First-principles data

TM predicts that the (100) surface of In4S3Se3 [C2] (19.6 Å film) has an ionization energy of 5.90 eV.

HISS+SOC predicts that a (010)-oriented surface of monoclinic BaAgSbSe$_3$ [#11] (thickness t = 8.5 Å) has an ionization energy of 4.97 eV.

PBEsol predicts that Al substituting for Be in BeZn3Te4 [P3m1] (1 in 4) has a substitution energy of 0.83 eV.

LDA predicts that a (110)-oriented surface of tetragonal intermetallic Pt$_4$Ni$_4$Ga [#139] (thickness t = 11.1 Å) has a density of states within about 0.2 eV of the Fermi level of 1.502 states/eV per atom, a spin polarisation near the Fermi level of -21.43 % and a largest spin moment on one atom of 0.308 μB.

PBEsol gives W substituting for Mo (next to 4 Mo and 12 Ru) in Ti3Mo3Ru7 [R3m] (1 in 12) a substitution energy of 0.11 eV.

MACE-MPA-0 (machine-learned potential) predicts that neutral V$_\text{O}$ (site 7 of 9) in monoclinic titanium niobium oxide TiNbO$_4$ [#8] (36-atom cell, chemical potentials of the pure elements) has a formation energy of 5.21 eV.

PBEsol predicts that tetragonal chromium molybdenum boride CrMoB [#125] has a formation energy of -0.36 eV/atom.

PBEsol gives Zr$_\text{Hf}$ (3-fold site) in rhombohedral Hf$_8$C$_4$N [#166] (on 1 of 16 sublattice sites) a density of states within about 0.4 eV of the Fermi level of 0.355 states/eV per atom.

r2SCAN predicts that monoclinic intermetallic MgY$_2$ZnCd$_3$ [#8] has a bulk modulus of 62 GPa.

PBEsol predicts that rhombohedral copper platinum cobalt oxide CuPt$_3$Co$_4$O$_8$ [#166] has a volume of 10.0 Å³/atom.

r2SCAN gives neutral V$_\text{Sb}$ in triclinic CuSbS$_2$ [#2] (32-atom cell, chemical potentials of the pure elements) a formation energy of 1.36 eV.

PBEsol+DMFT gives Ru$_\text{Fe}$ in D019 Fe$_3$Ga [#194] (on 1 of 18 sublattice sites) a largest lasting moment of a d shell in the paramagnet of 1.619 μB and a largest instantaneous moment of a d shell of 2.245 μB.

HSE06 predicts that a thin film exposing the (11$\bar{2}$0) face of tantalum nickel phosphide TaNi$_2$P$_2$ (approximately 15 Å thick, indexed in the ordered unit cell, with Ru on the outermost Ni sites) has a density of states within about 0.2 eV of the Fermi level of 0.316 states/eV per atom.

HSEsol gives a thin film exposing the (010) face of intermetallic Au$_4$CuGa (film thickness ca. 11 Å, Miller indices {001} in the underlying tetragonal lattice, Pd substitution at the outermost Au positions) a theoretical band gap of 0.00 eV.

PET-OMAD-S (machine-learned potential) gives Sr2Pt2GaAl [Ibam] a volume of 22.7 Å³/atom.

PBEsol predicts that the (110) surface of Sc3Rh2Pt [P4/mmm] (9.1 Å film) has a work function of 3.98 eV.

PBEsol predicts that Fe$_\text{Zn}$ in kesterite Cu$_2$ZnSnS$_4$ (on 1 of 4 sublattice sites) has a net spin moment of the cell of 3.926 μB and a largest spin moment on one atom of 2.973 μB.

MACE-MPA-0 (machine-learned potential) predicts that Nb$_\text{W}$ in tetragonal zirconium tungsten cobalt silicide ZrWCoSi$_2$ [#119] (on 1 of 5 sublattice sites) has a substitution energy of -0.80 eV.

HSE12s gives a (11$\bar{2}$0)-oriented surface of rhombohedral intermetallic Co$_2$AgCu [#160] (thickness t = 6.5 Å) (remark: doubtful: it includes the strain energy of another functional's geometry) a surface energy of 0.83 J/m2.

PBEsol gives Li$_\text{Cu}$ (7-fold site) in hexagonal strontium copper germanide SrCu$_3$Ge$_2$ [#194] (on 1 of 18 sublattice sites) a density of states within about 0.4 eV of the Fermi level of 0.384 states/eV per atom.

r2SCAN gives Zn$_\text{Co}$ (site 2 of 2) in orthorhombic cobalt silicide Co$_2$Si [#62] (on 1 of 16 sublattice sites) a density of states within about 0.4 eV of the Fermi level of 0.554 states/eV per atom, a spin polarisation near the Fermi level of -27.02 %, a net spin moment of the cell of 10.45 μB and a largest spin moment on one atom of 1.193 μB.

vdW-DF2 gives a (100)-oriented surface of orthorhombic hafnium molybdenum germanide HfMoGe [#62] (thickness t = 10.4 Å) (remark: doubtful: it includes the strain energy of another functional's geometry) a surface energy of 2.29 J/m2.

PET-OMAD-S (machine-learned potential) gives tetragonal intermetallic SrAg$_4$ [#139] a shear modulus (Hill average) of 11.50 GPa, a Young's modulus (Hill average) of 32.38 GPa, an elastic constant C11 of 60.51 GPa, an elastic constant C12 of 50.81 GPa, an elastic constant C13 of 61.79 GPa and an elastic constant C33 of 96.47 GPa.

optB86b-vdW gives Pd$_\text{Si}$ in orthorhombic BeSiN$_2$ [#33] (on 1 of 16 sublattice sites) a theoretical widest gap near the Fermi level of 3.415 eV and a theoretical gap between filled and empty levels of 0.280 eV.

r2SCAN+D3(BJ) predicts that In2SeS4 [C2/m] has a mean distance from Se to its 3 nearest neighbours of 2.577 Å and a mean distance from S to its 3 nearest neighbours of 2.520 Å.

HSE12s gives chalcopyrite CdGeP2 [I-42d] a theoretical widest gap near the Fermi level of 1.769 eV and a theoretical gap between filled and empty levels of 1.769 eV. Measurements on it find a band gap of 1.72 eV.

HSE06 gives a (100)-oriented surface of monoclinic copper hafnium sulfide Cu$_2$HfS$_3$ [#11] (thickness t = 6.0 Å) an electron affinity of 3.75 eV.

r2SCAN predicts that the (100) surface of Cd3Se2Te [Imm2] (13.2 Å film) has a surface energy of 0.31 J/m2.

r2SCAN gives a (110)-oriented surface of tetragonal intermetallic Ta$_3$In [#123] (thickness t = 4.8 Å) a mean distance to the nearest neighbour of 2.761 Å, a distance between the film's outermost nuclei of 3.699 Å and a shortest distance between two atoms of 2.660 Å.

r2SCAN gives a neutral Si vacancy in RuAl6Si2 [P31m] (27-atom cell, from the pure elements) a formation energy of 1.41 eV.

HSE06 gives monoclinic Si$_5$Ge$_4$Sn [#5] (remark: doubtful: it includes the strain energy of another functional's geometry) a formation energy of 0.04 eV/atom.

r2SCAN gives monoclinic La$_2$Ga$_2$Te$_2$SeS [#6] a formation energy of -1.39 eV/atom.